DFT results

Mn2Pd4SnSb (R-3m)
functional: r2SCAN
site moments (Mn): 4.21 μB
site moments (Sn): -0.04 μB

BiCoSc (F$\bar{4}$3m, #216)
functional: r2SCAN
permittivity at 633 nm (ε1): 10
permittivity at 633 nm (ε2): 14

GaTa$_2$Sb$_3$ (P$\bar{4}$m2, #115)
functional: r2SCAN
quadrupole coupling size (Ga): 41.0 MHz
highest NQR line (Ga): 20.5 MHz

Co$_6$Bi$_4$O$_{19}$ (R3, #146)
functional: r2SCAN+U
net magnetic moment: 0.28 μB per atom

BiMgY$_2$ (P4/mmm, #123)
functional: r2SCAN+rVV10
mean interband ε2 from 800 to 2500 nm: 17

Pd$_8$Mn$_2$Te (C2/m, #12)
functional: r2SCAN
states at the Fermi level per eV per atom of its element (Mn 3d): 0.15
states at the Fermi level per eV per atom of its element (Pd 4d): 0.33
states at the Fermi level per eV per atom of its element (Te 5s): 0.095
states at the Fermi level per eV per atom of its element (Te 5p): 0.60

ZrCd$_2$BiO$_6$ (R3, #146)
functional: r2SCAN
nearest neighbours (Zr–O): 2.06 Å
nearest neighbours (Bi–O): 2.20 Å
nearest neighbours (Cd–O): 2.22 Å

AuPd$_3$Y$_4$ (Pmm2, #25)
functional: r2SCAN
unscreened plasma energy of free electrons: 4.17 eV
least unscreened plasma energy over polarisations: 3.10 eV
lowest plasmon: 11.83 eV
plasmonic quality −ε1/ε2 at 633 nm: 0.26
sunlight absorbed by an opaque piece: 41 %
daylight through a 10 nm film: 34 %

Ag$_2$PdMg$_8$ (C2/m, #12)
functional: r2SCAN
absorption of a small sphere in water (400 to 700 nm): 12 μm²/μm³
absorption of a small sphere in water (700 to 1350 nm): 3.5 μm²/μm³

Co$_3$MnP$_4$O$_{16}$ (Pm, #6)
functional: r2SCAN+U
bulk over shear modulus: 1.21
longitudinal sound speed: 5.88 km/s
transverse sound speed: 3.69 km/s
mean sound speed: 4.06 km/s
Debye temperature: 541 K
minimum lattice thermal conductivity: 1.5 W/(m K)

Na$_2$Sb$_4$O$_7$ (C2/c, #15)
functional: r2SCAN
bulk modulus: 23 GPa

Li$_6$Rb$_5$B$_{11}$O$_{22}$ (C2, #5)
functional: r2SCAN
gap slope with pressure: 109 meV/GPa
calculated gap slope with log volume: -5.07 eV
calculated least direct gap slope with log volume: -4.36 eV
hydrostatic bulk modulus: 46.5 GPa

CrMn2AsN (I-42m)
functional: r2SCAN
mean Bader basin volume (Cr): 11.1 Å³
mean Bader basin volume (Mn): 11.0 Å³
mean Bader basin volume (As): 22.8 Å³
mean Bader basin volume (N): 10.8 Å³

SrHgO2 (R-3m)
functional: r2SCAN
elastic constant (C11): 79.2 GPa
elastic constant (C12): 34.1 GPa
elastic constant (C13): 50.9 GPa
elastic constant (C33): 197 GPa
elastic constant (C44): 3.5 GPa
elastic constant (C14): -1.6 GPa

Cr$_2$Cu$_3$O$_8$ (P$\bar{1}$, #2)
functional: r2SCAN+U
elastic constant (C11): 154 GPa
elastic constant (C12): 70.7 GPa
elastic constant (C13): 72.1 GPa
elastic constant (C22): 99.9 GPa
elastic constant (C23): 54.1 GPa
elastic constant (C33): 144 GPa

C$_6$H$_8$B$_2$O$_4$ (P$\bar{1}$, #2)
functional: r2SCAN+rVV10
volume: 8.6 Å³ per atom
measured: volume 9.30 Å³/atom (293 K, diffraction)